Q: What does PBEsol+DMFT give for V2InC in P63/mmc?
A: The largest long-lived d-shell local moment in the paramagnetic state is 0.181 μ_B, the highest instantaneous on-site magnetic moment of the d electrons is 1.815 μ_B and the effective mass enhancement is 1.225.

Q: What does DFT (PBEsol) give for nickel monosilicide in Pmmn, no. 59?
A: The density of states within about 0.2 eV of the Fermi energy is 0.277 states/eV per atom and the mean magnitude of the group velocity on the Fermi surface is 5.871 10⁵ m/s.

Task: estimate the hybrid DFT (HSE06) result for Br5 Pb4 Sb1 in C2/m, no. 12 (on the lattice of Ba4SbBr5).
Answer: calculated E_gap 0.93 eV

Task: estimate the GAM result for selenium(IV) oxide in Pmc21, no. 26 (-2% biaxial strain in the (010) plane).
Answer: hole eff. mass (directional harmonic avg.) 1.886 mₑ and median optical excitation energy 6.969 eV

Q: What does DFT (r2SCAN) give for AlB2-type chromium diboride (+1% biaxial strain in the (0001) plane)?
A: The density of states within about 0.2 eV of the Fermi energy is 0.312 states/eV per atom, the mean magnitude of the group velocity on the Fermi surface is 4.169 10⁵ m/s, the spin polarisation near the Fermi level is 61.67 % and the max. atomic spin moment ms is 2.045 μ_B.
Measurements on CrB2 (P6/mmm) find an ordered moment of 0.5 μB (for Cr, in a cycloidal order, by neutron scattering, on a very thin sample).

Q: What does DFT (PBEsol) give for Cu2 U1 in Cmcm, no. 63 (remark: doubtful)?
A: The max. atomic spin moment ms is 1.875 μ_B.

Task: estimate the hybrid DFT (HSE06) result for C4 Mo1 Si1 W2 in P3m1, no. 156 (-2% biaxial strain in the (0001) plane).
Answer: density of states within about 0.4 eV of the Fermi energy 0.368 states/eV per atom

Task: estimate the DFT (PBEsol) result for Ba1 Pt1 Sr1 in P4/nmm, no. 129 (remark: without LO-TO splitting).
Answer: top zone-centre optical mode 155 1/cm

Q: What does DFT (PBEsol) give for ordered Ba0.5Sr0.5ZrO3 in P4/mmm, no. 123?
A: The mean atomic volume is 14.4 Å³ per atom.

Q: What does DFT (PBEsol) give for Se1 Sn1 Te1 in C2/m, no. 12 (+0.5% biaxial strain in the (100) plane)?
A: The a-axis length is 12.99 Å, the cell length b is 4.079 Å, the lattice constant c is 7.120 Å, the density is 6.562 g/cm3, the mean distance to the closest neighbouring atom is 2.852 Å and the d_min(Te–first shell) is 2.965 Å.

Task: estimate the DFT (PBEsol) result for teepleite (Na2H4BO4Cl).
Answer: mean atomic volume 10.4 Å³ per atom
When Na2H4BO4Cl (P4/nmm) is measured, the volume is 10.64 Å³/atom (diffraction).

Task: estimate the PET-OMAD-S (machine-learned potential) result for LiZrNO in Pmmn.
Answer: mean atomic volume 10.8 Å³ per atom

Task: estimate the revPBE0 result for In6 S3 Se2 Te1 in P3m1, no. 156 (-3% uniaxial strain along [11-20]) (remark: doubtful).
Answer: calculated E_gap 1.21 eV

Task: estimate the DFT (r2SCAN) result for C1 P4 Si2 in Aea2, no. 41 (+1.8% shear strain between [010] and [100]).
Answer: calculated E_gap 0.22 eV

Task: estimate the rev-vdW-DF2 result for boron monoselenide in Fmm2, no. 42.
Answer: mean atomic volume 16.5 Å³ per atom

Task: estimate the PET-MAD-S 1.6 (machine-learned potential) result for K1 Li1 Pb2 S3 in Cm, no. 8.
Answer: mean atomic volume 31.4 Å³ per atom

Q: What does DFT (PBEsol) give for Ga4SbAs3 in Cmc21?
A: The mean atomic volume is 24.1 Å³ per atom.

Task: estimate the hybrid DFT (HSE06) result for In3 S4 in P-43m, no. 215.
Answer: formation energy -0.53 eV atom⁻¹

Q: What does DFT (PBEsol) give for Cr1 N5 W3 Zr1 in R3m, no. 160 (remark: doubtful: the cell's symmetry or starting geometry may have kept it from a lower structure)?
A: The density of states within about 0.2 eV of the Fermi energy is 0.516 states/eV per atom, the spin polarisation near the Fermi level is 7.11 % and the max. atomic spin moment ms is 2.445 μ_B.

Q: What does DFT (PBEsol) give for ZrZnPbAl in Pmmm (-2.4% biaxial strain in the (001) plane)?
A: The density of states within about 0.2 eV of the Fermi energy is 0.421 states/eV per atom, the mean magnitude of the group velocity on the Fermi surface is 5.752 10⁵ m/s, the energy relative to the unstrained structure is 8.951 meV/atom and the direction-averaged in-plane stress σip (positive for tension) is -3.206 GPa.

Task: estimate the DFT (r2SCAN) result for Ga2GeS5 in Cmcm.
Answer: me* 0.67 mₑ

Q: What does TM give for CrRh2Se4 in C2/m (spins parallel)?
A: The calculated E_gap is 0.00 eV.

Task: estimate the DFT (r2SCAN) result for Cu2SiS2Te in Imm2 (on the lattice of Cu2GeS2Te).
Answer: mean distance to the closest neighbouring atom 2.278 Å and mean Si-site bond distance (CN = 2) 2.141 Å

Q: What does DFT (r2SCAN) give for Ag4 Ga1 in I-42m, no. 121?
A: The density of states within about 0.2 eV of the Fermi energy is 0.412 states/eV per atom.

Task: estimate the DFT (PBEsol) result for Ni6 Rh3 Ta1 V2 in C2/m, no. 12.
Answer: mean atomic volume 12.0 Å³ per atom

Q: What does PET-OMat-S (machine-learned potential) give for Co5 Mo1 Pt1 Ta1 in P1, no. 1?
A: The shear modulus (VRH average) is 118.5 GPa, the E_VRH is 304.0 GPa, the largest normal-mode wavenumber at the simulation cell's Brillouin-zone center is 281.0 1/cm, the energy relative to the ordered Amm2 structure is 0.212 meV/atom, the Poisson's ratio (Voigt–Reuss–Hill average) is 0.282 and the longitudinal sound speed in the polycrystalline material is 5.533 km s⁻¹.

Q: What does LAK give for Ba3 O9 Ti2 Zr1 in Amm2, no. 38 (+0.5% biaxial strain in the (001) plane)?
A: The me* is 0.80 mₑ.

Task: estimate the HSE06+BSE result for Mg4SnSiO8 in P3m1 (+2% uniaxial strain along [1-100], other dimensions held).
Answer: binding energy of the lowest Q = 0 exciton 0.750 eV and index of refraction at 589 nm (excitons included) 1.856

Task: estimate the DFT (r2SCAN) result for Co2 Ni2 Ru1 Si10 in R3m, no. 160 (+2.4% uniaxial strain along [0001], other dimensions held).
Answer: density of states within about 0.4 eV of the Fermi energy 0.250 states/eV per atom, energy relative to the unstrained structure 7.136 meV/atom and uniaxial stress (tension positive) 7.384 GPa

Task: estimate the r2SCAN-L result for Al1 In1 Pt1 in P4/nmm, no. 129.
Answer: density of states within about 0.2 eV of the Fermi energy 0.386 states/eV per atom

Q: What does hybrid DFT (HSE06) give for Ga1 Mn6 Si5 Zr1 in P-6m2, no. 187?
A: The calculated E_gap is 0.00 eV.

Q: What does DFT (r2SCAN) give for ordered Hf0.5Ti0.5Se2 in Cm, no. 8 (remark: doubtful: it includes the strain energy of another functional's geometry)?
A: The energy relative to the ordered C2/m structure is 0.213 meV/atom.